Calculated properties

We ran DFT (r2SCAN) on the (22-3) surface of Mg2HgZn2Se5 (space group C2) and found that its surface formation energy is 0.4 J/m2.
We ran hybrid DFT (HSE06) on InGa$_{3}$N$_{4}$ (space group Cm) and found that its calculated bandgap energy is 2.2 eV. Measurements on InGa3N4 (alloy, P63mc) find a band gap of 2.55 eV (film, 105 nm, 295 K, optical transmission).
When YWN$_{2}$ (space group Pnma) (temperature: 300, mass of: W, mass: 96.0) is calculated with Boltzmann equation in r²SCAN, with W's mass set to 96, the average phonon linewidth-to-frequency ratio at 300 K from the r2SCAN Boltzmann transport equation with the mass of one element modified is 0.49 %, the coherence fraction κ$_{C}$/(κ$_{P}$ + κ$_{C}$) at 300 K from r2SCAN BTE calculations with one element's mass modified is 0.66 %, the four-phonon contribution to the total scattering rate of heat-carrying phonons at 300 K with one element's mass modified (BTE, r2SCAN) is 2.3 % and the phonon mean free path at 50% cumulative lattice thermal conductivity at 300 K (BTE, r2SCAN, one element's mass changed) is 64.9 nm.
When PbSe3 (space group P21/m) is calculated with hybrid DFT (HSE06), the calculated bandgap energy is 0.9 eV.